SmIr<sub>2</sub>P<sub>2</sub> (space group C2) by DFT (r2SCAN) -> E<sub>f</sub> -1.09 eV per atom
Th<sub>3</sub>PaO<sub>8</sub> (space group Pm-3m) by DFT (r2SCAN) -> mean atomic volume 14.5 Å³/atom
K<sub>2</sub>Au<sub>3</sub> (space group R-3m) by DFT (r2SCAN) -> mean atomic volume 27.3 Å³/atom; vs experiment: K2Au3 (Immm): volume = 27.04 Å³/atom (diffraction)
Li<sub>2</sub>CuSb (space group P6<sub>3</sub>/mmc) by r²SCAN+rVV10 -> E<sub>f</sub> -0.46 eV per atom